Simulation summary

Task: estimate the TASK result for ordered Zr0.5Ti0.5O2 (No. 113) (remark: doubtful).
Answer: mean electron mass 3.74 electron masses

Task: estimate the DFT-PBEsol result for Zr4Ni5Ag3Sn4 (No. 215).
Answer: energy of formation -0.35 eV per atom

Task: estimate the DFT-r2SCAN result for NbWB2 (No. 38).
Answer: energy of formation -0.63 eV per atom

Task: estimate the DFT-r2SCAN result for In4Ga2Sb3As3 (No. 115).
Answer: elastic constant C44 35.24 GPa, Poisson's ratio (Hill average) 0.276, Vickers hardness (empirical estimate) 4.183 GPa, longitudinal speed of sound in a polycrystal 4.021 km/s, transverse speed of sound in a polycrystal 2.238 km/s and elastic Debye temperature 239.5 K

Q: What does MACE-MPA-0 (machine-learned potential) give for SrPbSn2O6 (No. 125)?
A: The energy of formation is -1.96 eV per atom.

Task: estimate the DFT-PBEsol result for Hg2InBi5 (Cm).
Answer: density of states within about 0.2 eV of the Fermi level 0.473 states/eV per atom

Q: What does DFT-r2SCAN give for Fe3Ni5 (R-3m) (at 5 GPa)?
A: The net moment is 1.49 μB per atom.

Q: What does HISS give for ordered Ge6.5Si0.5C (No. 8) (-3% strain along [001], no Poisson relaxation)?
A: The energy relative to the unstrained cell is 10.54 meV/atom and the uniaxial stress, positive in tension is -6.177 GPa.

Task: estimate the PET-MAD-S 1.6+D3(BJ) (machine-learned potential) result for LuGaCl6 (C2) (remark: without LO-TO splitting).
Answer: top optical phonon 289 cm⁻¹

Task: estimate the DFT-HSE06 result for MoCo3Si4 (No. 146).
Answer: energy of formation -0.22 eV per atom

Task: estimate the DFT-HSE06 result for Zr6Zn7 (R-3m).
Answer: volume 18.0 Å³ per atom

Task: estimate the HSE06+D3(BJ) result for Hf2Zr2S5Se3 (Pm).
Answer: computed band gap 1.19 eV

Q: What does PET-OMat-S+D3(BJ) (machine-learned potential) give for C12H6Se6 (No. 15) (under 4 GPa pressure) (remark: without LO-TO splitting)?
A: The top optical phonon is 3180 cm⁻¹.

Task: estimate the EAM (force field) result for Cu3Ta13 (No. 38).
Answer: shear modulus (Hill average) 53.72 GPa, Young's modulus (Hill average) 143.7 GPa, Poisson's ratio (Hill average) 0.338, longitudinal speed of sound in a polycrystal 3.755 km/s, transverse speed of sound in a polycrystal 1.858 km/s and elastic Debye temperature 241.7 K

Q: What does r²SCAN+rVV10 give for SrClI (No. 12)?
A: The energy of formation is -2.53 eV per atom.

Task: estimate the HISS result for MgSc5Mn3Ni3 (No. 44).
Answer: net moment 0.83 μB per atom

Q: What does mBEEF give for RbBaCl3 (No. 148) (remark: doubtful)?
A: The hole mass (harmonic mean over directions) is 5.371 m_e.

Task: estimate the HSE06+BSE result for CaInI3 (No. 11).
Answer: refractive index at 589 nm with excitons 2.560

Q: What does DFT-r2SCAN give for L10 FePt (P4/mmm) (+4.5% shear strain between [110] and [001])?
A: The density of states within about 0.2 eV of the Fermi level is 0.618 states/eV per atom, the mean Fermi velocity is 5.309 10⁵ m/s, the spin polarisation near the Fermi level is -55.11 %, the largest spin moment on one atom is 3.244 μB, the energy relative to the unstrained cell is 8.478 meV/atom and the shear stress is 4.555 GPa.
In experiments on FePt (P4/mmm), the ordered moment is 2.8 μB (for Fe, by neutron diffraction, on a bulk sample).

Q: What does DFT (LDA) give for LiH3N3C3O3Cl (No. 160)?
A: The volume is 10.8 Å³ per atom.
As measured, LiH3N3C3O3Cl (R3m) has a volume of 11.57 Å³/atom (298 K, diffraction).

Q: What does DFT-HSE06 give for MoMn2Al5 (No. 139) (uniaxially strained by -3% along [100]) (remark: doubtful)?
A: The volume is 14.6 Å³ per atom.

Task: estimate the DFT-HSE06 result for NbV2O6 (No. 136).
Answer: largest spin moment on one atom 1.478 μB

Q: What does DFT-HSE06 give for layered perovskite Sr2TiO4 (under +1.5% shear between [110] and [001]) (remark: doubtful)?
A: The hole mass (harmonic mean over directions) is 1.448 m_e.

Q: What does r²SCANh give for Au2HgSiS3Se (Cm)?
A: The computed band gap is 1.27 eV.